## rutile SnO2 [P42/mnm]
BEEF-vdW results
average volume per atom: 12.7 A^3/atom
experiment: volume = 11.92 Å³/atom (diffraction)

## Nb9Fe2Ru [C2/m], biaxial ε∥ = -1%, (001) plane
r²SCAN+SOC results
average DOS within approximately ±0.4 eV of the Fermi level: 0.681 states/eV per atom
strain-induced change in total energy: 3.200 meV atom⁻¹
mean in-plane normal stress in the tension-positive convention: -3.171 GPa

## Ru5Cu3 [P-6m2]
WC results
average DOS within approximately ±0.2 eV of the Fermi level: 0.716 states/eV per atom

## Ca2HgF6 [Immm], biaxial ε∥ = +1.2%, (001) plane
PET-MAD-S 1.6 (machine-learned potential) results
strain-induced change in total energy: 1.539 meV atom⁻¹
mean in-plane normal stress in the tension-positive convention: 1.494 GPa

## AuIn2 [Fm-3m], +1.6% uniaxial strain parallel to [111]
MS1 results
average DOS within approximately ±0.2 eV of the Fermi level: 0.328 states/eV per atom
average band velocity magnitude at EF: 11.70 10⁵ m/s
σ_uniaxial (tensile > 0): 0.561 GPa

## Zn6SSe2Te3 [Pm]
r2SCAN results
ΔEf: -0.70 eV/atom

## Mn3Fe [Pm-3m]
PBEsol results
ΔEf: 0.01 eV/atom

## Heusler HfRu2Sn [Fm-3m]
PBEsol results
Voigt-Reuss-Hill Poisson ratio ν_VRH: 0.275
polycrystalline longitudinal elastic wave velocity vl: 5.434 km s⁻¹
transverse elastic wave velocity in the polycrystal: 3.029 km s⁻¹
θD from elastic constants: 397.5 K

## BaCdS2 [R-3m]
LDA results
calculated bandgap energy: 1.98 eV

## Ga5P2As2Sb [R3m], 3 GPa
PBEsol results
lowest ω_opt(Γ) (< 0 if imaginary): 35.94 cm^-1

## BGaAl3As5 [Imm2]
PBEsol results
ΔEf: -0.20 eV/atom

## LiCuGa2Se4 [I-4], +0.75% uniaxial strain parallel to [110]
PBEsol results
remark: without LO-TO splitting
highest-frequency Γ mode without LO–TO splitting: 368 cm^-1

## NiAs-type MgO [P63/mmc]
PBEsol results
lowest ω_opt(Γ) (< 0 if imaginary): 181.4 cm^-1
mean phonon thermal conductivity κph at a temperature of 300 K: 32.18 W/(m K)
basal-plane (⊥ c) lattice thermal conductivity at T = 300 K: 28.57 W/(m K)
lattice thermal conductivity parallel to c (300 K): 39.41 W/(m K)
orientation-averaged phonon thermal conductivity at 300 K for isotopically pure material: 34.69 W/(m K)
experiment: MgO (Fm-3m): thermal conductivity = 60 W/(m K) (295 K); MgO (cubic, Fm-3m): thermal conductivity = 37.7 W/(m K) (311 K)

## CsRbMgCdP2 [Pmm2]
r2SCAN results
calculated density: 4.051 g/cc
mean nearest-neighbour distance: 2.963 Å
mean interatomic distance between magnesium and its 4 nearest neighbouring atoms: 2.686 Å
mean interatomic distance between cadmium and its 4 nearest neighbouring atoms: 2.686 Å

## KY2F7 [Cmmm]
r2SCAN results
calculated bandgap energy: 7.36 eV

## HgHI [P1]
optB88-vdW results
average volume per atom: 28.8 A^3/atom